{"formula": "zinc-blende Si0.5Ge0.5", "sg": "#216", "xc": "LDA", "atomic volume [Å³ per atom]": 21}
{"formula": "orthorhombic Hf2VCN2", "sg": "#44", "xc": "PET-OMat-S (machine-learned potential)", "remark": "not the ground state", "atomic volume [Å³ per atom]": 11}
{"formula": "trigonal GaBP2", "sg": "#156", "xc": "MACE-MPA-0 (machine-learned potential)", "atomic volume [Å³ per atom]": 16}
{"formula": "rhombohedral Sb2Se2Te", "sg": "#166", "xc": "PBE+D3(BJ)", "atomic volume [Å³ per atom]": 28, "expt.": "Sb2Se2Te (R3m): volume = 28.79 Å³/atom (diffraction)"}
{"formula": "GeC2O6", "sg": "C222", "xc": "MACE-MPA-0+D3(BJ) (machine-learned potential)", "atomic volume [Å³ per atom]": 11}
{"formula": "cubic FeW3 intermetallic", "sg": "#225", "xc": "EAM (force field)", "atomic volume [Å³ per atom]": 15}
{"formula": "hexagonal close-packed Ir", "xc": "PBE", "atomic volume [Å³ per atom]": 15, "expt.": "Ir (Fm-3m): volume = 14.15 Å³/atom (diffraction)"}
{"formula": "Re2RuPtSi2", "sg": "Pmn21", "xc": "SevenNet-0 (machine-learned potential)", "atomic volume [Å³ per atom]": 14}
{"formula": "trigonal CoNi2 intermetallic", "sg": "#164", "xc": "LDA", "atomic volume [Å³ per atom]": 10}
{"formula": "trigonal CrFeSeTe", "sg": "#156", "xc": "PBEsol", "atomic volume [Å³ per atom]": 17}
{"formula": "brucite H2MgO2", "xc": "PBE+D3(BJ)", "atomic volume [Å³ per atom]": 8, "expt.": "volume = 8.15 Å³/atom (diffraction)"}
{"formula": "hexagonal ZrMoN2 (zirconium molybdenum nitride)", "sg": "#187", "xc": "PBEsol", "atomic volume [Å³ per atom]": 11}
{"formula": "rhombohedral K2O6BrCl", "sg": "#160", "xc": "LDA", "atomic volume [Å³ per atom]": 15}
{"formula": "HfWVIrO8", "sg": "Pmmm", "xc": "PBEsol", "atomic volume [Å³ per atom]": 11}
{"formula": "monoclinic ordered Ge0.5Si0.5O2", "sg": "#7", "xc": "PBEsol", "atomic volume [Å³ per atom]": 15}
{"formula": "Hf4Sc2FeSb2", "sg": "Amm2", "xc": "SCAN", "atomic volume [Å³ per atom]": 20}